* C36 TaZn2 (space group P63/mmc): Ziman's formula (on r²SCAN's electron-phonon coupling, with PBEsol's spin-orbit correction) temperature coefficient of the phonon-limited resistivity at room temperature (r2SCAN, with any spin-orbit correction) 0.359 % per K
* O5Si2Tl2 (space group #60): G0W0@r²SCAN (with r²SCAN's spin-orbit coupling added) calculated minimum direct band gap (G0W0+SOC) 4.43 eV, calculated energy difference between the lowest direct and fundamental quasiparticle gaps (G₀W₀ including spin–orbit coupling) 0.20 eV
* Ag3Ge2P6Sn3 (space group #217): hybrid DFT (HSE06) calculated bandgap energy 1.40 eV
* CHf4N3 (space group #156): DFT-PBEsol bulk elastic modulus 269 GPa
* orthorhombic GeSe: hybrid DFT (HSE06) calculated bandgap energy 1.33 eV [measured: band gap = 1.0 eV (single crystal, optical absorption)]
* NiO7Si2Sn (space group #5): r²SCAN+U ΔE_f -2.42 eV per atom
* aluminum chromium titanium oxide Al2CrTi2O8 (space group #7): r²SCAN+U mass per unit volume 4.40 g/cm3, energy relative to competing phases 58 meV/atom
* Po2Te3 (space group #152), (11-20)-oriented surface: DFT-PBEsol surface energy 0.28 J/m^2
* nickel palladium sulfide NiPdS3 (space group #11): r²SCAN+rVV10 V/N 19.4 A^3/atom
* Ge3Hf4O16Rb4 (space group #7): r²SCANh magnetic moment 0.00 μB/atom
* BC2Pr2 (space group #139): DFT (r2SCAN) mass per unit volume 6.32 g/cm3, energy relative to competing phases -14 meV/atom, density of states at the Fermi energy 0.26 per eV per atom
* lithium tantalum niobium oxide Li8TaNb7O24 (space group #146): r²SCAN with independent particles and HSE06's gap V-number 27.5, spread in the absorption edge across light polarizations 0.04 eV, electronic contribution to the relative permittivity at the independent-particle level 4.59, photovoltaic efficiency limit for an absorber thickness of 500 nm 0.0 %, absorption coefficient at 589 nm 0.00 per μm
* MgSeO4 (space group Imma): DFT (r2SCAN) splitting between the top two valence bands at the VBM 0.24 eV, minimum VB1–VB2 splitting over states near the VBM 0.13 eV, magnitude of the exchange splitting of the valence band edge 0.00 eV
* MgO6PtTe (space group #102), temperature: 300: hybrid DFT (HSE06) phonon thermal conductivity in the direction of highest conductivity at room temperature from HSE06 Boltzmann transport calculations 42.32 W/m-K, directionally averaged lattice thermal conductivity κ_L of the isotopically pure crystal at room temperature from the HSE06 phonon BTE 35.52 W/m-K, fraction of the scattering of heat-carrying phonons arising from four-phonon (4ph) processes in an HSE06 Boltzmann transport calculation at room temperature 3.3 %, κ-weighted median phonon MFP (HSE06, BTE, 300 K) 144.6 nm, a-axis lattice thermal conductivity at room temperature (BTE, HSE06) 30.94 W/m-K, b-axis lattice thermal conductivity at room temperature (HSE06, phonon BTE) 30.94 W/m-K
* (BF3)(PF3) (space group P1), (010) surface: r²SCAN+rVV10 surface energy 0.10 J/m^2
* AgBa4Ca2Hf8LaO24 (space group #6), temperature: 300: Boltzmann equation in the hybrid HSE06 direction-averaged lattice thermal conductivity κ_lat at room temperature from the HSE06 phonon BTE 1.75 W/m-K, smallest eigenvalue of κ_lat (HSE06, phonon BTE, T = 300 K) 1.53 W/m-K, ratio of largest to smallest principal lattice thermal conductivity at room temperature from the phonon Boltzmann equation at the HSE06 level 1.27, average fractional linewidth Γ/ω at room temperature from the HSE06 phonon BTE 4.26 %, coherence fraction κ_C/κ_L at room temperature (HSE06, BTE) 42.24 %
* Li2PtAl3O6 (space group P63/mmc): DFT (r2SCAN) shear modulus 116 GPa, elastic modulus 285 GPa
* Ag3Pb2Ge3As6 (space group I-43m): DFT (r2SCAN) shear modulus 28 GPa, elastic modulus 73 GPa
* copper gold niobium selenide Cu3Au3Nb2Se8 (space group #215): DFT (r2SCAN) bulk elastic modulus 36 GPa
* cesium tantalum tungsten nitride CsTaW2N6 (space group #141): DFT (r2SCAN) mass per unit volume 5.25 g/cm3, energy relative to competing phases 52 meV/atom, cohesive energy E_c 6.02 eV per atom
* Ra4ZrTi2SnO12 (space group P63mc): G0W0 with spin-orbit coupling calculated bandgap energy 4.68 eV
* MgAl2Ti3O10 (space group Cm): DFT (r2SCAN) ΔE_f -3.26 eV per atom
* cesium lithium copper selenide Cs2LiCu5Se6 (space group #115): DFT (r2SCAN) shear modulus 9 GPa, elastic modulus 23 GPa
* Bi12SiO20 (space group I-4): hybrid DFT (HSE06) magnetic moment 0.00 μB/atom